Computed values

body-centered cubic tantalum, substitutional Sn impurity, 1/32 substitution by DFT (PBE) → a-axis length 3.325 angstrom, ⟨d_NN⟩ (dopant site, 8-fold coordination) 2.943 angstrom, ΔV/V (per-atom volumes) 0.491 %
LaAu2Si2 (I4/mmm) by DFT (PBE) → a-axis length 4.393 angstrom, cell parameter along the c axis 10.27 angstrom, calculated density 9.868 g cm⁻³, nearest-neighbor distance averaged over all atoms 2.651 angstrom, shortest interatomic distance d_min 2.370 angstrom [experiment: a = 4.337, c = 10.18 Å (diffraction)]
RuMo7N8 (P-3m1, #164) by DFT (PBEsol) → a-axis length 2.834 angstrom, cell parameter along the c axis 22.55 angstrom
BiPb2Hf2Sr2 (Cc, #9) by DFT (PBE) → a-axis length 10.49 angstrom, unit cell dimension b 14.47 angstrom, cell parameter along the c axis 6.440 angstrom, calculated density 8.910 g cm⁻³, nearest-neighbor distance averaged over all atoms 3.057 angstrom, conventional unit cell angle β 118.2 deg
W3S5Se (Cm, #8), Nb-for-W substitution (next to 5 S and 1 Se), 1/9 substitution by PBE+D3(BJ) → a-axis length 12.17 angstrom, unit cell dimension b 3.203 angstrom, cell parameter along the c axis 9.542 angstrom, ⟨d_NN⟩ (dopant site, 6-fold coordination) 2.466 angstrom, ΔV/V (per-atom volumes) -0.131 %
Ti2Pd3Si2 (R3m) by DFT (PBEsol) → a-axis length 4.185 angstrom, cell parameter along the c axis 21.32 angstrom
TaWSe3Te (P3m1, #156), Sb-for-W substitution, 1/4 substitution by rev-vdW-DF2 → a-axis length 3.493 angstrom, cell parameter along the c axis 13.12 angstrom, ⟨d_NN⟩ (dopant site, 6-fold coordination) 2.879 angstrom, ΔV/V (per-atom volumes) 3.017 %
Cd5HgSe5Te (P3m1) by DFT (PBEsol) → a-axis length 4.348 angstrom, cell parameter along the c axis 21.36 angstrom
Al2Ta3Ti3C4 (P3m1, #156) by DFT (PBE) → a-axis length 3.095 angstrom, cell parameter along the c axis 18.77 angstrom
Al2In3P4As (Cm, #8), Pb-for-In substitution (site 2 of 3), 1/9 substitution by DFT (PBEsol) → a-axis length 13.49 angstrom, unit cell dimension b 4.076 angstrom, cell parameter along the c axis 10.02 angstrom, ⟨d_NN⟩ (dopant site, 4-fold coordination) 2.701 angstrom, ΔV/V (per-atom volumes) 1.409 %
TiSiC2 (P3m1), B substituting for C (next to 3 Si and 1 Ti), 25% B by r2SCAN meta-GGA → a-axis length 3.229 angstrom, cell parameter along the c axis 10.97 angstrom, ⟨d_NN⟩ (dopant site, 4-fold coordination) 2.096 angstrom, ΔV/V (per-atom volumes) 5.832 %
Ga6VNb (C2/m, #12) by DFT (PBEsol) → a-axis length 9.356 angstrom, unit cell dimension b 3.741 angstrom, cell parameter along the c axis 7.479 angstrom
Au3Pd (I4/mmm, #139) by DFT (PBEsol) → a-axis length 4.062 angstrom, cell parameter along the c axis 7.910 angstrom, calculated density 17.75 g cm⁻³, nearest-neighbor distance averaged over all atoms 2.835 angstrom, shortest interatomic distance d_min 2.835 angstrom
Co2HfSi2 (I4/mmm), under -1.5% of biaxial strain in the (001) plane (on the ordered crystal's own axes) by DFT (PBE) → a-axis length 3.680 angstrom, cell parameter along the c axis 9.697 angstrom
WC-type niobium nitride by DFT (PBEsol) → a-axis length 2.935 angstrom, cell parameter along the c axis 2.857 angstrom [experiment: a = 2.95 Å (WC type, Nb-rich limit of homogeneity range)]
FeRuTaSc (P4mm, #99) by DFT (PBEsol) → a-axis length 3.091 angstrom, cell parameter along the c axis 6.249 angstrom, calculated density 10.64 g cm⁻³, nearest-neighbor distance averaged over all atoms 2.650 angstrom, shortest interatomic distance d_min 2.597 angstrom
GaIn2AsSb2 (Imm2, #44) by r2SCAN meta-GGA → a-axis length 4.421 angstrom, unit cell dimension b 13.33 angstrom, cell parameter along the c axis 6.258 angstrom, calculated density 5.563 g cm⁻³, nearest-neighbor distance averaged over all atoms 2.622 angstrom, shortest interatomic distance d_min 2.565 angstrom
ordered W0.5Mo0.5Te2, Bi-for-Mo substitution in a sheet, 1/6 substitution by DFT (PBE) → a-axis length 3.533 angstrom, unit cell dimension b 6.455 angstrom, thickness excluding van der Waals radii 4.207 angstrom, ⟨d_NN⟩ (dopant site, 8-fold coordination) 3.154 angstrom, per-atom area change ΔA/A_0 3.113 %
Ni7Pt2Fe2Mn (Pmm2, #25), Cu-for-Fe substitution (next to 12 Ni), Cu doping level: 12.5% by DFT (PBE) → a-axis length 3.646 angstrom, unit cell dimension b 3.675 angstrom, cell parameter along the c axis 10.86 angstrom, ⟨d_NN⟩ (dopant site, 12-fold coordination) 2.545 angstrom, ΔV/V (per-atom volumes) -0.077 %
IrPt4 (I4/m), Ga substituting for Pt, 25% Ga by DFT (PBE) → a-axis length 6.155 angstrom, cell parameter along the c axis 4.028 angstrom, ⟨d_NN⟩ (dopant site, 12-fold coordination) 2.784 angstrom, ΔV/V (per-atom volumes) -0.774 %
ordered AlAs0.5Sb0.5 (R3m, #160) by DFT (PBE) → a-axis length 4.227 angstrom, cell parameter along the c axis 20.74 angstrom, calculated density 3.890 g cm⁻³, nearest-neighbor distance averaged over all atoms 2.541 angstrom, shortest interatomic distance d_min 2.489 angstrom
PtSnZr2S8 (C2/m, #12) by PBE+D3(BJ) → a-axis length 11.31 angstrom, unit cell dimension b 7.226 angstrom, cell parameter along the c axis 8.213 angstrom, calculated density 4.953 g cm⁻³, nearest-neighbor distance averaged over all atoms 2.471 angstrom, conventional unit cell angle β 131.2 deg
IrLaGe3 (I4mm, #107), Ga-for-Ge substitution (4-fold site), Ga doping level: 6.67% by DFT (PBE) → a-axis length 4.464 angstrom, cell parameter along the c axis 10.22 angstrom, ⟨d_NN⟩ (dopant site, 4-fold coordination) 2.632 angstrom, ΔV/V (per-atom volumes) -0.017 %
Si3Ge2Sn (P3m1) by DFT (PBEsol) → a-axis length 4.033 angstrom, cell parameter along the c axis 9.895 angstrom